Formula & Symmetry & measured & Functional & Remark & Result \\
\hline
Ba2ZrS4 & I4/mmm & a = 4.854, c = 15.911 Å (single crystal, 100 K, single-crystal X-ray diffraction) & rev-vdW-DF2 & - & cell parameter a 4.952 Å; lattice parameter c 15.731 Å \\
Sc5Pb3 & P63/mcm & a = 8.467, c = 6.158 Å (diffraction) & HSEsol & - & cell parameter a 8.418 Å; lattice parameter c 6.118 Å \\
Na2SiO3 & Cmc2_1 & a = 10.43, b = 6.02, c = 4.81 Å (diffraction, on the paper's own axes) & r²SCAN+D3 & - & cell parameter a 10.461 Å; b 6.030 Å; lattice parameter c 4.764 Å \\
GdB6 & Pm-3m & a = 4.112 Å (diffraction) & GGA-PBEsol & - & cell parameter a 4.087 Å \\
CaZn2P2 & P-3m1 & a = 4.038, c = 6.836 Å (diffraction) & HSEsol & - & cell parameter a 3.997 Å; lattice parameter c 6.756 Å \\
CeRu4Sb12 & Im-3 & a = 9.266 Å (filled skutterudite) & HSEsol & - & cell parameter a 9.195 Å \\
ferroelectric LiTaO3 & R3c & a = 5.153, c = 13.781 Å (diffraction) & optB86b-vdW & - & cell parameter a 5.151 Å; lattice parameter c 13.837 Å \\
Na2CdGe2S6 & Cc & - & r²SCANh & - & cell parameter a 7.340 Å; b 12.674 Å; lattice parameter c 11.638 Å; lattice parameter β 98.73 deg \\
GdSi & Pnma & a = 7.973, b = 3.858, c = 5.753 Å (diffraction, on the paper's own axes) & rVV10 & - & cell parameter a 8.051 Å; b 3.879 Å; lattice parameter c 5.775 Å \\
Ta4AlC3 MAX phase & - & a = 3.11, c = 24.1 Å (α, 413 MAX phase) & vdW-DF-cx & - & cell parameter a 3.080 Å; lattice parameter c 24.583 Å \\
thio-LISICON Li4GeS4 & - & a = 14.034, b = 7.755, c = 6.15 Å (diffraction, on the paper's own axes) & LDA & - & cell parameter a 13.800 Å; b 7.589 Å; lattice parameter c 5.993 Å \\
monoclinic SrCrO4 & - & a = 7.065, b = 7.376, c = 6.741 Å (monazite-type, P21/n setting, powder XRD, on the paper's own axes) & PBE+U & - & cell parameter a 6.823 Å; b 7.491 Å; lattice parameter c 8.688 Å; lattice parameter β 126.15 deg \\
orthorhombic Sb2Se3 & Pnma & a = 11.77, b = 3.962, c = 11.62 Å (diffraction, on the paper's own axes) & optB86b-vdW & - & cell parameter a 11.910 Å; b 4.019 Å; lattice parameter c 11.477 Å \\
C40 NbSi2 & - & a = 4.79, c = 6.583 Å (hexagonal, powder, X-ray diffraction) & HSE & - & cell parameter a 4.778 Å; lattice parameter c 6.566 Å \\
antifluorite K2Te & - & a = 8.152 Å (antifluorite) & PBE0 & - & cell parameter a 8.186 Å \\
kyawthuite (BiSbO4) & C2/c & b = 4.889 Å (powder XRD, on the paper's own axes) & AM05 & - & cell parameter a 12.033 Å; b 4.931 Å; lattice parameter c 5.554 Å; lattice parameter β 104.47 deg \\
calcite-type FeBO3 & R-3c & a = 4.628, c = 14.488 Å (calcite type, 298 K, X-ray powder diffraction) & revPBE & - & cell parameter a 4.688 Å; lattice parameter c 14.832 Å \\
YRh2 & Fd-3m & a = 7.498 Å (MgCu2 type (C15)) & RPBE & - & cell parameter a 7.603 Å \\
Ga4SnS7 & Pc & a = 7.269, b = 6.361, c = 12.408 Å (293 K, X-ray diffraction, on the paper's own axes) & HSE06+D3 & - & cell parameter a 7.211 Å; b 6.292 Å; lattice parameter c 12.305 Å; lattice parameter β 106.74 deg \\
LiYF4 & I4_1/a & a = 5.175, c = 10.74 Å (scheelite type) & revPBE+D3 & - & cell parameter a 5.211 Å; lattice parameter c 10.811 Å \\
CsCl-type TlBr & Pm-3m & a = 3.986 Å (298 K) & LAK & - & cell parameter a 4.089 Å \\
Hg3Se2Br2 & C2/m & a = 17.529, b = 9.408, c = 9.775 Å (on the paper's own axes) & rVV10 & - & cell parameter a 17.756 Å; b 9.429 Å; lattice parameter c 10.101 Å; lattice parameter β 90.61 deg \\
beta-NaFeO2 & - & a = 5.672, b = 7.136, c = 5.377 Å (diffraction, on the paper's own axes) & PBE+U & - & cell parameter a 5.767 Å; b 7.147 Å; lattice parameter c 5.469 Å \\
CrCl2 & Pnnm & a = 6.624, b = 5.974, c = 3.488 Å (X-ray powder diffraction, on the paper's own axes) & BLYP & it relaxed far from the starting structure & cell parameter a 11.281 Å; b 11.628 Å; lattice parameter c 3.433 Å \\
orthorhombic ZnSb & - & a = 6.162 Å (orthorhombic ZnSb, single crystal, 9 K, single-crystal XRD, on the paper's own axes) & optB88-vdW & - & cell parameter a 6.313 Å; b 7.793 Å; lattice parameter c 8.181 Å \\
Zr2SnC MAX phase & P6_3/mmc & a = 3.358, c = 14.57 Å (211 MAX phase) & B3LYP & - & cell parameter a 3.405 Å; lattice parameter c 14.727 Å \\
CsAg5Te3 & P4_2/mnm & a = 14.67, c = 4.6 Å & HSE06+D3 & - & cell parameter a 14.363 Å; lattice parameter c 4.480 Å \\
Hg2SO4 & P2/c & a = 6.277, b = 4.429, c = 8.36 Å (single crystal, 295 K, single-crystal X-ray diffraction, on the paper's own axes) & HSE06+D3 & - & cell parameter a 6.252 Å; b 4.455 Å; lattice parameter c 8.457 Å; lattice parameter β 92.67 deg \\
α-Ti & P63/mmc & a = 2.95, c = 4.681 Å (α (hcp), XRD) & PBE+D3 & - & cell parameter a 2.887 Å; lattice parameter c 4.572 Å \\
cubic PbF2 & - & a = 5.951 Å (cubic, single crystal) & SCAN & - & cell parameter a 5.906 Å \\
RhPb & P6/mmm & a = 5.678, c = 4.428 Å (CoSn type, X-ray diffraction) & OFR2 & - & cell parameter a 5.670 Å; lattice parameter c 4.450 Å \\
hcp Zn & - & a = 2.659, c = 4.935 Å (η, hexagonal) & rVV10 & - & cell parameter a 2.631 Å; lattice parameter c 5.319 Å \\